DFT results

Sc3AlN (Pm-3m, cubic) by r²SCAN -> E_form -1.22 eV per atom
AgZrS2 (R3m, rhombohedral) by PET-OMat-S (machine-learned potential) -> E_form -0.97 eV per atom
Mo3WTe8 (Imm2, orthorhombic) by GGA-PBE (remark: doubtful: it includes the strain energy of another functional's geometry) -> E_form -0.18 eV per atom
BiTe (R-3m, rhombohedral) by PBE+D3(BJ) -> E_form -0.10 eV per atom [lab value: BiTe (P-3m1): formation enthalpy -34 kJ/mol, or -0.1762 eV/atom (298 K, EMF of concentration cells)]
WAsI (P-6m2, hexagonal) by optB88-vdW (remark: doubtful: it includes the strain energy of another functional's geometry) -> E_form 0.23 eV per atom
BaSrCu2O4 (Amm2) by GGA-PBE -> E_form -1.67 eV per atom
Cd4Zn2SSe5 (P3m1) by GGA-PBEsol -> E_form -0.58 eV per atom
Al3P2Sb (P3m1, trigonal) by GGA-PBEsol -> E_form -0.35 eV per atom